Simulation summary

AgY2Li in P4/mmm was studied in PBEsol (remark: without LO-TO splitting), where its top optical phonon equals 332 cm-1.

As measured, HgS (F-43m) has a volume of 25.05 Å³/atom (diffraction). Within r2SCAN, beta-mercuric sulfide is found to have a volume of 26 Å³/atom.

Within HSE06, rhombohedral CuLaO3 is found to have a lowest optical phonon at the zone centre (negative if imaginary) of -465.1 cm⁻¹.

Within MACE-MPA-0 (machine-learned potential), Mg5STe4 in I-4m2 is found to have a lowest optical phonon at the zone centre (negative if imaginary) of 39.40 cm⁻¹.